Simulation summary

Calculations on Ga₂Al₂B₃As₇ (space group I4̄m2, #119) with GGA-PBEsol (remark: doubtful) yield an average high-frequency dielectric constant of 12.09, an average lattice thermal conductivity at room temperature of 33.50 W/m·K, a κ_L (⊥ c, 300 K) of 40.99 W/m·K, a κ_l,avg (300 K, no isotope scattering) of 34.66 W/m·K and an orientationally averaged refractive index in the long-wavelength limit of 3.478.
Calculations on TaNbP₂ (space group Pmm2, #25) with PET-MAD-S 1.6 (machine-learned potential) yield an enthalpy of formation of -1.06 eV atom⁻¹.
With SevenNet-0+D3(BJ) (machine-learned potential), we obtain for PtSiS (space group Pca2₁, #29) a wavenumber of the lowest-lying optical phonon at the Brillouin zone centre (negative if imaginary) of 70.68 cm^-1.
Calculations on LaInSi₂ (space group P3̄m1, #164) with HSE yield a volume of 23.6 Å^3/atom.
With GGA-PBEsol, we obtain for FeIr₄ (space group R3̄m, #166) a C13 of 164.4 GPa, a C33 of 630.5 GPa, a C44 of 177.6 GPa, a largest on-site spin moment of 2.411 μB, a ν_H of 0.243 and a polycrystalline longitudinal sound velocity of 5.485 km s⁻¹.
With PBEsol+DMFT, we obtain for TiTaCoAl₅ (space group P4/mmm, #123) (remark: not the ground state) a highest long-lived on-site d-electron moment in the paramagnetic (PM) phase of 0.950 μB, a maximum instantaneous local moment of a d shell of 1.677 μB and a m*/m_band of 1.620.
With GGA-PBEsol, we obtain for Rb3BrI2 (space group P-3m1) (on the lattice of K3BrI2) a static dielectric constant of 4.6.
Calculations on Zr₃Ga (space group Pm3̄m, #221) (cell parameters taken from Zr₃Sn) with GGA-PBEsol yield an electronic MFP λ_e (T = 300 K) of 4.073 nm.
Calculations on SrTiSi₂O₇ (space group Cmcm, #63) with HSE yield a computed energy band gap of 5.75 eV.
Calculations on MgSn₂Se₂Te (space group P3m1, #156) with PET-OMAD-S (machine-learned potential) (remark: without LO-TO splitting) yield a maximum zone-center phonon frequency (no LO-TO splitting) of 213 cm^-1.
With mBJ, we obtain for GaAl₂NP₂ (space group P3m1, #156) a hole effective mass (harmonic mean over directions) of 0.370 mₑ.
With GGA-PBEsol, we obtain for MgPb3S3Se (space group R3m) a K_0 of 62 GPa.
With DFT-LDA, we obtain for Ga₄P₃Bi (space group R3m, #160) a density of states N(E) averaged over approximately E_F ± 0.2 eV of 0.120 states/eV per atom.
With LDA (VWN), we obtain for D0a NbNi₃ (-1.6% (010) biaxial strain) a density of states N(E) averaged over approximately E_F ± 0.2 eV of 0.659 states/eV per atom.
In experiments on TlI (Pm-3m), the volume is 36.99 Å³/atom (diffraction). With GGA-PBEsol, we obtain for rock-salt TlI a volume of 40.8 Å^3/atom.
Calculations on Sn₃GeS₂Se₆ (space group P3m1, #156) (uniaxial strain ε = -2.4% along [11̄00]) with HSE06+D3(BJ) yield a computed energy band gap of 0.47 eV.
Calculations on SnGe₇ (space group I4̄2m, #121) with GFN1-xTB (tight binding) yield a maximum phonon frequency at Γ (simulation cell) of 178.6 cm^-1.
With GGA-PBEsol, we obtain for Ta₁₀PdPt (space group C2/m, #12) a K_0 of 220 GPa.
In the lab, Cu3Sn (orthorhombic Cu3Ti type, Pmmn) shows a density of 8.9 g/cm³. With r²SCAN, we obtain for Cu₃Sn (space group Pm3̄m, #221) an a-axis length of 3.830 Å, a theoretical density of 9.147 g/cm3, an average nearest-neighbour interatomic distance of 2.708 Å and an average distance d_avg from Cu to the 12 nearest atoms of 2.708 Å.
Experiment gives CdO (monteponite, Fm-3m) a formation enthalpy of -258.2 kJ/mol. With r²SCAN, we obtain for CdO (space group Pm-3m) an enthalpy of formation of -0.84 eV atom⁻¹.
With r²SCAN, we obtain for Al₃PAs₂ (space group I4̄m2, #119) (-0.8% (110) biaxial strain) an energy relative to the unstrained structure of 1.139 meV atom⁻¹ and a mean in-plane stress σ_∥ (positive = tensile) of -1.038 GPa.
With PET-OMAD-S (machine-learned potential), we obtain for SnGe2Si5 (space group I-42m) a volume of 22.2 Å^3/atom.
Calculations on Cd₅S₃SeTe (space group R3m, #160) with HSE yield a volume of 28.0 Å^3/atom.
Calculations on SrCaCu₂Si₂ (space group P4mm, #99) (cell parameters taken from SrCaIr₂Si₂) with GGA-PBEsol yield a density of states N(E) averaged over approximately E_F ± 0.2 eV of 0.491 states/eV per atom, a direction-averaged ω_p of 3.993 eV, an in-plane Drude plasma frequency of 4.504 eV, a ħω_p,c of 2.696 eV, a mean ρ_0 × λ over crystal directions of 16.14 10⁻¹⁶ Ω m² and a basal-plane ρλ of 12.96 10⁻¹⁶ Ω m².